First-principles data

Calculations on antifluorite Li2Te (Fm-3m) with GW (G0W0@PBE) yield a calculated E_g (direct) of 4.615 eV.

With HSE06 hybrid DFT, we obtain for zinc-blende CdTe (F-43m) (+2.4% uniaxial strain along [110]) a calculated E_g (direct) of 1.482 eV. In experiments on unstrained CdTe (F-43m), the band gap is 1.45 eV (298 K).

With GW (G0W0@PBE), we obtain for CaCl2 (Fm-3m, No. 225) a calculated E_g (direct) of 7.781 eV. Experimentally, CaCl2 (Pnnm) has a band gap of 10.5 eV (single crystal, XPS and quantum yield).

With DFT (PBE), we obtain for AlBN2 (P-4m2, No. 115) a calculated E_g (direct) of 3.057 eV.

Calculations on TiSiC2 (P-4m2, No. 115) (+2% (110) biaxial strain) with rSCAN yield a calculated E_g (direct) of 0.675 eV.

Calculations on Ba2GeO4 (I4/mmm) (on the lattice of Ba2SnO4) with AM05 yield a calculated E_g (direct) of 2.449 eV.

Calculations on wurtzite ZnS (P63mc, No. 186) with DFT (PBE) yield a calculated E_g (direct) of 2.084 eV. When it is measured, the band gap is 3.91 eV (2H, 2 K, gap at Gamma).

With GW (G0W0@PBEsol), we obtain for 3C-GaP (0.5 GPa) a calculated E_g (direct) of 2.801 eV. In the lab, GaP (F-43m) at ambient pressure shows a smallest direct gap of 2.77 eV (E0 transition).

With DFT-LDA, we obtain for SrZn2P2 (P-3m1) a calculated E_g (direct) of 0.789 eV. In the lab, it shows a smallest direct gap of 1.89 eV (powder, diffuse reflectance).

With HSE06@PBE, we obtain for GaBPSb (P3m1, No. 156) a calculated E_g (direct) of 1.546 eV.

Calculations on RbO3Cl (R3m, No. 160) with GW (G0W0@PBEsol) yield a calculated E_g (direct) of 8.669 eV.

Calculations on β-SiC (5 GPa) with PBE0@PBE yield a calculated E_g (direct) of 6.446 eV. Measurements on SiC (3C, F-43m) at ambient pressure find a smallest direct gap of 5.8 eV (X5v-X1c critical point transition, assigned with band calculation, reflectivity).